Computed values

According to MACE-MPA-0 (machine-learned potential), Fe2Pd7 in P-31m, #162 has a lowest optical phonon at the zone centre (negative if imaginary) of 74.92 cm⁻¹.
At the WC level, Cd3Se5TeZn3 in P3m1, #156 (+1.6% equibiaxial strain in (0001), other strain components zero) shows a hole mass (harmonic mean over directions) of 0.231 m_e.
According to DFT-HSE06, Al6BGaN8 in P3m1, #156 has an electron effective mass of 0.33 m_e.
According to DFT-PBEsol, Mn2N3Pb in Cmcm, #63 has a volume of 13.4 Å³/atom.
According to DFT-PBEsol, Al4GeS10Si in P1, #1 has a hole mass (harmonic mean over directions) of 0.891 m_e.
Experimentally, Se4V3 (C2/m) has a volume of 18.24 Å³/atom (diffraction). At the MACE-MPA-0 (machine-learned potential) level, Se4V3 in P-1, #2 shows a volume of 18.4 Å³/atom.
At the DFT-HSE06 level, CdNZr3 in Cmcm, #63 shows a density of states within about 0.2 eV of the Fermi level of 0.440 states/eV per atom.
According to DFT-r2SCAN, Ga3Pt5 in Pbam, #55 (-3% uniaxial deformation along [001]) has a lattice constant a of 5.600 Å, a lattice constant b of 11.09 Å, a lattice constant c of 3.827 Å, a density of 16.55 g/cm³, a mean distance to the nearest neighbour of 2.575 Å and a shortest distance from Ga to its first shell of neighbours of 2.551 Å.
At the DFT-PBEsol level, TiMoCo6 in P-6m2 (at 16 GPa) shows a volume of 10.4 Å³/atom.
At the SevenNet-0 (machine-learned potential) level, AgH6IrLi2 in P-3m1, #164 shows a shear modulus (Hill average) of 11.46 GPa, a Young's modulus (Hill average) of 30.51 GPa, an elastic constant C11 of 46.23 GPa, an elastic constant C12 of 16.71 GPa, an elastic constant C13 of 15.22 GPa and an elastic constant C33 of 96.30 GPa.
At the r²SCAN+D3(BJ) level, C8H8ClNO6 in P-1 (at 2 GPa) (remark: doubtful) shows a hole mass (harmonic mean over directions) of 3.424 m_e.
At the SCC-DFTB (tight binding) level, Ag in Fm-3m, #225 (under biaxial strain of +0.75% in the (111) plane) shows a density of states within about 0.2 eV of the Fermi level of 0.339 states/eV per atom, a mean Fermi velocity of 11.65 10⁵ m/s, an energy relative to the unstrained cell of 0.834 meV/atom and a mean in-plane stress, positive in tension of 0.958 GPa.
According to optB86b-vdW, ZrSHCl in R3m has a hole mass (harmonic mean over directions) of 0.868 m_e.
At the DFT-HSE06 level, AgAl2Cu2Rh3 in Pmmm, #47 (+0.8% uniaxial deformation along [010]) shows a density of states within about 0.2 eV of the Fermi level of 0.210 states/eV per atom, an energy relative to the unstrained cell of 0.653 meV/atom and a uniaxial stress, positive in tension of 1.795 GPa.
According to DFT-PBEsol, Al2Ca6O in Fm-3m, #225 (remark: without LO-TO splitting) has a highest zone-center phonon of 306 cm-1.
At the HSE12 level, GaSiZr4 in I422, #97 (remark: without LO-TO splitting) shows a highest zone-center phonon of 308 cm-1.